Computed values

Ra2SrWO6 (space group C2/m, No. 12) by PBEsol → cell volume per atom 16.1 Å3/atom
Co4Al4SiGe (space group C2/m, No. 12) by N12 → cell volume per atom 12.8 Å3/atom
Sc3ZnAlIn (space group I4/mmm) by PET-MAD-S 1.6 (machine-learned potential) → cell volume per atom 20.1 Å3/atom
ordered AlP0.75As0.25 (space group R3m, No. 160), (0001)-plane biaxial strain: -0.5% by PBEsol → cell volume per atom 20.9 Å3/atom
Y3GeTe2 (space group P-3m1, No. 164) by PET-OMAD-S (machine-learned potential) → cell volume per atom 27.0 Å3/atom
VRhSb (space group F-43m) by LDA → cell volume per atom 17.6 Å3/atom
K2PbSeSO8 (space group R3m) by MACE-MPA-0 (machine-learned potential) → cell volume per atom 15.7 Å3/atom
Y2PtGa (space group Amm2, No. 38) by HSE06 → cell volume per atom 22.9 Å3/atom
Pt3Ag (space group P-6m2, No. 187) by r²SCAN+rVV10 → cell volume per atom 15.6 Å3/atom; vs experiment: Pt3Ag (Pm-3m): volume = 14.83 Å³/atom (diffraction)
Cu2ScGaSe4 (space group I-42m, No. 121) by MACE-MPA-0+D3(BJ) (machine-learned potential) → cell volume per atom 22.7 Å3/atom
K2PbS2O8 (space group R-3m, No. 166) by r²SCAN+rVV10 → cell volume per atom 13.6 Å3/atom; vs experiment: volume = 14.00 Å³/atom (diffraction)
LiZrRhPb (space group F-43m, No. 216) by BLYP → cell volume per atom 18.6 Å3/atom
BiSbSe2Te (space group P2_1/m, No. 11), under 3 GPa by r²SCAN+rVV10 → cell volume per atom 28.0 Å3/atom
ZrNb2Si2 (space group P4/mbm, No. 127) by HSE06 → cell volume per atom 16.5 Å3/atom
La2Zn2AsSbO2 (space group P4mm, No. 99) by GAM → cell volume per atom 21.5 Å3/atom
HfZrCo2Cd (space group C2, No. 5) by PET-OMat-S (machine-learned potential) → cell volume per atom 16.9 Å3/atom
KGaTe2 (space group I4/mcm, No. 140) by r2SCAN → cell volume per atom 32.6 Å3/atom
MgSnSSe (space group C2/m, No. 12) by PET-OMAD-S+D3(BJ) (machine-learned potential) → cell volume per atom 21.2 Å3/atom
ordered Cs0.5K0.5S (space group Imm2, No. 44) by r2SCAN → cell volume per atom 38.9 Å3/atom
K2CaCl4 (space group C2/m), -1% biaxial strain in the (010) plane by PBEsol → cell volume per atom 27.8 Å3/atom
MoGaB4 (space group Immm) by r2SCAN → cell volume per atom 9.0 Å3/atom
InTaSe4 (space group P2/c, No. 13), uniaxial strain ε = +1% along [100] by r2SCAN → cell volume per atom 25.1 Å3/atom
CsAgBr2 (space group P4/nmm) by r²SCAN+D3(BJ)-ATM → cell volume per atom 35.2 Å3/atom; vs experiment: CsAgBr2 (Cmcm): volume = 33.86 Å³/atom (diffraction)
InGa3As2Sb2 (space group Pm, No. 6) by PBEsol → cell volume per atom 26.9 Å3/atom
TaSi2C3 (space group P3m1, No. 156), uniaxial strain ε = +1% along [0001] by r2SCAN → cell volume per atom 11.7 Å3/atom
TiTa2C2 (space group Immm) by PBEsol → cell volume per atom 12.5 Å3/atom
Y4ZrCu (space group P4/mmm, No. 123) by PBEsol → cell volume per atom 25.9 Å3/atom
Pb3SnS4 (space group C2/m, No. 12) by LDA → cell volume per atom 24.1 Å3/atom
SnGe4Si7 (space group P3m1, No. 156) by GFN1-xTB (tight binding) → cell volume per atom 23.3 Å3/atom
Hf3MoC4 (space group Cmmm, No. 65) by LDA → cell volume per atom 11.4 Å3/atom
ScCuSTe (space group C2/m) by HSE06 → cell volume per atom 22.3 Å3/atom
ZrAg2In (space group P4mm) by PET-OMAD-S (machine-learned potential) → cell volume per atom 19.0 Å3/atom